Sr2MnHfO6 (No. 87) by DFT (r2SCAN) → band gap of the r2SCAN run from which G0W0 starts 2.44 eV
Cs4O(CO3) (No. 36) by hybrid DFT (HSE06) → computed band gap 2.65 eV
Li5Cr3O8 (F222) by DFT (r2SCAN) → density 3.97 g/cm³, energy above competing phases 23 meV/atom, cohesive energy 4.86 eV/atom, states at Fermi level 0.24 per eV per atom
I6BrCl (No. 1) by r2SCAN+D4 → magnetic moment 0.00 μB per atom
LiMnS2 (Pnnm) by r2SCAN+rVV10 → density 3.28 g/cm³, energy above competing phases -19 meV/atom, cohesive energy 3.99 eV/atom
SrAu2F8 (I422) by hybrid DFT (HSE06) → computed least direct gap 4.40 eV
Sn3Ge2O10 (P21/c) by DFT (r2SCAN) → magnetic moment 0.00 μB per atom
trirutile Ta2VO6 by PBEsol+DMFT at 600 K, paramagnetic → largest instantaneous local moment along one axis by DMFT 3.00 μB, paramagnet's largest lasting local moment along one axis by DMFT 2.9 μB, gap of the paramagnet by DMFT 2.3 eV
CePt3B (P4mm) by DFT (r2SCAN) → formation energy -0.97 eV per atom
Sc2ICl2 (C2/m) by hybrid DFT (HSE06) → computed band gap 1.05 eV
Pd2Sn (No. 189) by DFT-PBE → formation energy -0.53 eV per atom
Sn2OF5 (No. 12) by hybrid DFT (HSE06) → computed least direct gap 3.94 eV
RaThF6 (No. 167) by r2SCAN+rVV10 → density 7.34 g/cm³, energy above competing phases 35 meV/atom, cohesive energy 5.95 eV/atom
Fe2OCl4 (P-1) by r2SCANh → formation energy -1.30 eV per atom
Hg3S2 (No. 5) by HSE06+D3 → volume 24.0 Å³ per atom
MoF3 (molybdenum(III) fluoride) (No. 62) by DFT (r2SCAN) → volume 14.1 Å³ per atom; vs experiment: MoF3 (Pm-3m): volume = 14.81 Å³/atom (diffraction)
AgZn2GaTe4 (No. 31) by hybrid DFT (HSE06) → computed band gap 1.73 eV
Na3Li5Fe4O12 (No. 5), element: Fe by DFT (r2SCAN) → range of the isomer shifts of ⁵⁷Fe's sites 0.63 mm/s, quadrupole splitting of ⁵⁷Fe 0.57 mm/s
C-type lutetium disilicate by DFT (r2SCAN) → rise of pressure for each kelvin at fixed volume and 300 K by r2SCAN 0.98 MPa/K
CsTaO3 (cesium metatantalate) (No. 221) by r2SCAN+rVV10 → volume 13.8 Å³ per atom
LiLuW2O8 (No. 13) by DFT (r2SCAN) → electronic permittivity by r2SCAN 4.16
CrSbO4 (chromium antimonate) (No. 109), start: HSE06 by spin-polarised G₀W₀@HSE06 (with PBE+U's spin-orbit coupling added) → band gap by G0W0 from HSE06 with spin-orbit coupling 3.33 eV, splitting of the conduction edge between the spins by G0W0 from HSE06 with spin-orbit coupling 0.00 eV, margin from the conduction edge up to the lowest empty d level by G0W0 from HSE06 with spin-orbit coupling 1.39 eV
Ir6PtB3 (No. 160) by DFT-PBEsol → formation energy -0.15 eV per atom
Cs4HgBi2 (No. 12) by r2SCAN+rVV10 → volume 49.0 Å³ per atom
Ti2MoAl (No. 123) by DFT-PBE → formation energy -0.34 eV per atom
CaIr2As2 (No. 139) by DFT (r2SCAN) → volume 19.0 Å³ per atom
NaPb2IF4 (No. 99) by HSE06+D3 → volume 19.9 Å³ per atom
Li2CoMnO4 (No. 13) by r2SCAN+U → density 4.54 g/cm³, energy above competing phases 17 meV/atom
Hf2AsTe (No. 160) by DFT (r2SCAN) → volume 21.8 Å³ per atom
CuInSnS4 (No. 74) by DFT (r2SCAN) → formation energy -0.59 eV per atom
Sr2Pd (No. 62) by DFT (r2SCAN) → magnetic moment 0.00 μB per atom
Rb4Cr3Cl10 (C2) by r2SCAN+U+rVV10 → formation energy -1.81 eV per atom